Benchmark for BaLu2NiO5 (Pnma)

Volume: calculated: r2SCAN+U 13.1 Å³/atom | lab: 13.13 Å³/atom (diffraction)